{"formula": "Pd6In", "sg": "R-3", "xc": "PBEsol", "formation energy [eV/atom]": -0.1}
{"formula": "Ag7Tl", "sg": "#225", "xc": "r²SCAN+rVV10", "formation energy [eV/atom]": 0.0}
{"formula": "V2TiTa2C5", "sg": "#160", "xc": "SevenNet-l3i5 (machine-learned potential)", "formation energy [eV/atom]": -0.6}
{"formula": "TiIrRhAl", "sg": "#119", "xc": "PBEsol", "formation energy [eV/atom]": -1.0}
{"formula": "Pt2FeSi", "sg": "#69", "xc": "r2SCAN", "formation energy [eV/atom]": -0.5}
{"formula": "LiCu4In", "sg": "#216", "xc": "vdW-DF-cx", "remark": "doubtful: it includes the strain energy of another functional's geometry", "formation energy [eV/atom]": -0.1}
{"formula": "zincblende MgS", "xc": "PET-OMAD-S (machine-learned potential)", "formation energy [eV/atom]": -1.4, "measured": "MgS (Fm-3m): formation enthalpy -1.793 eV/atom (298.15 K)"}
{"formula": "K2TaRuO6", "sg": "#225", "xc": "r2SCAN", "remark": "not the ground state", "formation energy [eV/atom]": -2.2}
{"formula": "CaAg2", "sg": "#191", "xc": "mBEEF", "formation energy [eV/atom]": -0.3, "measured": "CaAg2 (Imma): formation enthalpy -72 kJ/mol (by solution calorimetry)"}
{"formula": "CClN", "sg": "#107", "xc": "optB88-vdW", "formation energy [eV/atom]": 0.3}
{"formula": "Mg2TaO3", "sg": "P-3m1", "xc": "r2SCAN", "formation energy [eV/atom]": -2.5}
{"formula": "Co2Sn3", "sg": "#167", "xc": "r2SCAN", "formation energy [eV/atom]": 0.1}
{"formula": "Mn7Ru", "sg": "#139", "xc": "MACE-MPA-0 (machine-learned potential)", "remark": "not the ground state", "formation energy [eV/atom]": 0.0}
{"formula": "Zr3Pt4Sb4", "sg": "#121", "xc": "r2SCAN", "formation energy [eV/atom]": -1.0}
{"formula": "Cd4Hg4Se7Te", "sg": "#25", "xc": "r2SCAN", "remark": "doubtful: it includes the strain energy of another functional's geometry", "formation energy [eV/atom]": -0.5}
{"formula": "C23H11F5O2S2", "sg": "#2", "xc": "rVV10", "formation energy [eV/atom]": -0.3}
{"formula": "Cr8Pt", "sg": "#139", "xc": "r²SCAN+rVV10", "remark": "doubtful: the reference from which the result counts may be unsound", "formation energy [eV/atom]": 0.3}
{"formula": "V3Mn3Ge2", "sg": "#25", "xc": "MACE-MPA-0 (machine-learned potential)", "formation energy [eV/atom]": -0.3}
{"formula": "HfZr2TiS8", "sg": "#21", "xc": "WC", "formation energy [eV/atom]": -1.5}
{"formula": "BaSrPt2O6", "sg": "P3m1", "xc": "rev-vdW-DF2", "remark": "doubtful: it includes the strain energy of another functional's geometry", "formation energy [eV/atom]": -1.7}
{"formula": "TaSn3S7Te", "sg": "#156", "xc": "LDA", "remark": "doubtful: it includes the strain energy of another functional's geometry", "formation energy [eV/atom]": -0.4}
{"formula": "Pb5Sn2Se7", "sg": "#71", "xc": "SOGGA", "remark": "doubtful: it includes the strain energy of another functional's geometry", "formation energy [eV/atom]": -0.5}
{"formula": "PbSiO3", "sg": "Pm-3m", "xc": "r2SCAN", "formation energy [eV/atom]": -2.0, "measured": "PbSiO3 (alamosite, P2/c): formation enthalpy -1144.9 kJ/mol (298.15 K)"}
{"formula": "Sc3Ag2Hg", "sg": "P4/mmm", "xc": "HSE06", "formation energy [eV/atom]": -0.4}